DFT results

According to r²SCAN+rVV10, AgCoBr3 (No. 161) has a crystal density of 5.72 g/cm3, an energy relative to competing phases of 60 meV/atom and an atomisation energy per atom of 2.99 eV per atom. According to DFT-r2SCAN, Ga2N (No. 156) has a formation energy per atom of -0.37 eV per atom. According to DFT-r2SCAN, Ag2HfIrO5 (No. 132) has a formation energy per atom of -1.33 eV per atom. At the DFT-r2SCAN level, Ba3Zn3Bi4 (No. 15) shows a crystal density of 7.03 g/cm3, an energy relative to competing phases of 18 meV/atom and an atomisation energy per atom of 2.67 eV per atom. At the DFT-r2SCAN level, Mn2Ir3B2 (No. 65) shows a formation energy per atom of -0.20 eV per atom. At the DFT-r2SCAN level, Ta2PbSe (No. 129) shows a shear modulus μ of 24 GPa and a tensile modulus of 61 GPa. According to DFT-r2SCAN, Zn4CO (No. 160) has a net magnetization of 0.00 μB per atom. At the DFT-r2SCAN level, Mn6Co3Sn7 (No. 166) shows a B_0 of 63 GPa. According to DFT-r2SCAN, Mn3Co (No. 136) has a theoretical bandgap of 0.00 eV. At the DFT-HSE06 level, Be6Al2O9 (No. 162) shows a crystal density of 3.30 g/cm3 and an energy relative to competing phases of 60 meV/atom. According to DFT-r2SCAN, Ca5VP4 (No. 12) has a net magnetization of 0.00 μB per atom. At the DFT-HSE06 level, SiO2 (Fd-3m) shows a Young's modulus E from the HSE06 hybrid functional of 154 GPa, a shear modulus (HSE06) of 58 GPa and a volumetric elastic modulus of 159 GPa. As measured, SiO2 (P3121) has a shear modulus of 44.3 GPa (295 K, Voigt-Reuss-Hill average of measured elastic constants). As measured, SiO2 (amorphous, fused quartz) has a Young's modulus of 70 GPa. As measured, SiO2 (amorphous, vitreous silica) has a bulk modulus of 37.4 GPa (298 K). According to DFT-PBEsol, TiNb4Te2S6 (No. 194) has a shear modulus μ of 69 GPa and a tensile modulus of 167 GPa. At the DFT-r2SCAN level, Ti2Ru2Si (No. 166) shows a net magnetization of 0.00 μB per atom. According to r²SCAN+U, V2O3 (No. 73) has a shear modulus μ of 87 GPa and a tensile modulus of 230 GPa. Experiment gives V2O3 (α-Al2O3 type (trigonal), R-3c) a shear modulus of 80.18 GPa (single crystal, 273 K, Hill average, ultrasonic pulse). According to DFT-r2SCAN, ZnGeC (No. 14) has a mean atomic volume of 16.2 A^3/atom. According to r²SCAN+U, TiGeMoO6 (No. 113) (remark: the magnetic order is undecided) has a maximum local magnetic moment of 1.23 Bohr magnetons, a spontaneous magnetization of 0.25 T, an absolute spin polarisation at the Fermi level of 100 % and a min(E_non-FM) − E_FM of 0.0 meV per magnetic atom. According to DFT-r2SCAN, Zr2AgSi (No. 10) has a net magnetization of 0.00 μB per atom. At the r²SCAN+rVV10 level, ordered AlGe0.5Si0.5Te3 (No. 2) shows a formation energy per atom of -0.31 eV per atom. According to DFT-r2SCAN, ordered AlAs0.5P0.5 (No. 115) has a theoretical bandgap of 1.59 eV. According to the learned potential PET-MAD, at its own relaxed structure and not DFT's, Sr2RhSe3F (No. 12) has a mean atomic volume of the MLFF-optimized structure of 22.87 A^3/atom, a MLIP formation energy (MLIP-relaxed structures) of -1.730 eV per atom and an energy relative to competing phases from a machine-learning potential at its own optimized geometries of 394 meV/atom. According to DFT-r2SCAN, InTiN2 (No. 143) has a formation energy per atom of -0.91 eV per atom. At the DFT-r2SCAN level, VMn2Co3B3 (No. 51) shows a formation energy per atom of -0.41 eV per atom. At the r²SCAN+rVV10 level, NbVS4 (No. 51) shows a theoretical bandgap of 0.00 eV. At the r²SCAN+rVV10 level, MgAuInSe2 (No. 11) shows a formation energy per atom of -0.82 eV per atom. According to DFT-r2SCAN, CsSr4YAs4 (No. 12) has a crystal density of 4.38 g/cm3, an energy relative to competing phases of 217 meV/atom and an atomisation energy per atom of 3.47 eV per atom. At the DFT-r2SCAN level, FeCo2Ga4 (100) (No. 123) shows a surface energy per unit area of 1.74 J m-2. At the r²SCANh level, SrC2-II shows a mean atomic volume of 19.2 A^3/atom. In the lab, it shows a volume of 19.25 Å³/atom (diffraction). According to r²SCAN+rVV10, Pb2PoS (No. 166) has a shear modulus μ of 27 GPa and a tensile modulus of 69 GPa. According to r²SCAN+DMFT at 600 K with a fixed double counting, W2MnB4 (No. 71) (double counting: fixed, bands: r2scan, kelvin: 600) has a share of the density of states projected onto magnetic ions at the poorer gap edge in dynamical mean-field theory (0 if there is no gap or a wide band sets it) of 0.00 %. According to DFT-r2SCAN, the (210) surface of TlCa3N3 (P4/mmm) has a surface energy per unit area of 0.83 J m-2. At the DFT-r2SCAN level, TaMnAl (111) (No. 63) shows a vacuum work function of 4.17 eV.